Measurements on unstrained TaPd2 (Immm) find a volume of 15.36 Å³/atom (diffraction). When TaPd2 (space group Immm) (+2.4% biaxial strain in the (001) plane) is calculated with PBEsol, the atomic volume is 15.7 A^3/atom.
When monoclinic ordered LaTe0.25Se0.75At (space group Cm) is calculated with rVV10, the atomic volume is 40.4 A^3/atom.
When Ga3AlNSb3 (space group Pmm2) is calculated with PET-MAD-S 1.6 (machine-learned potential), the atomic volume is 23.7 A^3/atom.
We ran MACE-MPA-0 (machine-learned potential) on cubic BeZn3Te4 (space group P-43m) (-3% biaxial strain in the (001) plane) and found that its atomic volume is 27.2 A^3/atom.
When tetragonal LaMg6Al2 (space group P4/mmm) is calculated with PET-MAD-S 1.6 (machine-learned potential), the atomic volume is 23.4 A^3/atom.
In the lab, unstrained PbTiO3 (P4mm) shows a volume of 12.68 Å³/atom (298 K, diffraction). We ran AM05 on tetragonal PbTiO3 (space group P4mm) (-1.2% uniaxial strain along [100]) and found that its atomic volume is 12.8 A^3/atom.
Experiment gives CV2 (Pbcn) a volume of 10.99 Å³/atom (diffraction). We ran HSE06 on trigonal CV2 (space group P-3m1) and found that its atomic volume is 10.5 A^3/atom.
We ran optB88-vdW on orthorhombic GaTaO4 (space group Cmmm) (+3% uniaxial strain along [010]) and found that its atomic volume is 11.4 A^3/atom.
Experiment gives unstrained CdS (F-43m) a volume of 24.81 Å³/atom (diffraction). When rhombohedral CdS (space group R3m) (+0.75% biaxial strain in the (0001) plane) is calculated with HSE06, the atomic volume is 25.7 A^3/atom.
We ran PBEsol on tetragonal La3Zn2Ga (space group P4/mmm) and found that its atomic volume is 25.2 A^3/atom.
We ran PET-OMat-S (machine-learned potential) on tetragonal CuGa2AsTe2 (space group I-4m2) and found that its atomic volume is 26.7 A^3/atom.
When tetragonal Ti3Au2Pb (space group P4/mmm) is calculated with PBEsol, the atomic volume is 17.7 A^3/atom.